Computed values

DFT-PBEsol gives monoclinic IrCo2Pt in C2/m (-1% (001) biaxial strain) a magnetic moment per atom of 0.96 Bohr magnetons per atom.
DFT-PBE predicts that monoclinic NiFe in C2/m (-3% uniaxial deformation along [010]) has a magnetic moment per atom of 1.60 Bohr magnetons per atom. Measurements on unstrained Fe0.5Ni0.5 (alloy, Fm-3m) find a saturation moment per atom of 1.65 μB (magnetisation).
DFT-PBEsol gives rhombohedral NiCO3 in R-3c (+2% uniaxial deformation along [11-20]) a magnetic moment per atom of 0.00 Bohr magnetons per atom.
SCAN gives cubic FePt in Pm-3m (remark: not the ground state) a magnetic moment per atom of 1.80 Bohr magnetons per atom. When FePt (P4/mmm) is measured, the saturation moment per atom is 1.7 μB (magnetization).
DFT-PBEsol predicts that monoclinic Pt2MgCoO4 in P2/m has a magnetic moment per atom of 0.03 Bohr magnetons per atom.
DFT-PBEsol gives orthorhombic AlCoPtNi in Pmmm a magnetic moment per atom of 0.43 Bohr magnetons per atom.
DFT-PBEsol gives monoclinic Fe3Ni2 in C2/m (-1.5% uniaxial deformation along [001]) a magnetic moment per atom of 1.73 Bohr magnetons per atom. In experiments on unstrained Fe0.6Ni0.4 (alloy, Fm-3m), the saturation moment per atom is 1.8 μB (experimental value quoted from Swartzendruber et al.).
DFT-PBEsol gives tetragonal Ba2SnRuO6 in P4/mmm a magnetic moment per atom of 0.21 Bohr magnetons per atom.
HSE03 predicts that trigonal Bi2MnGeTe5 in P3m1 has a magnetic moment per atom of 0.56 Bohr magnetons per atom.
DFT-r2SCAN gives cubic Ba2CoMoO6 in Fm-3m (under 10 GPa) a magnetic moment per atom of 0.30 Bohr magnetons per atom.
PBE0 predicts that monoclinic Li7Mn4CoO12 in C2 (-1% (001) biaxial strain) (remark: not the ground state) has a magnetic moment per atom of 0.58 Bohr magnetons per atom.
DFT-PBE gives hexagonal MnSe in P6_3/mmc (+2.4% (11-20) biaxial strain) (remark: not the ground state) a magnetic moment per atom of 2.03 Bohr magnetons per atom.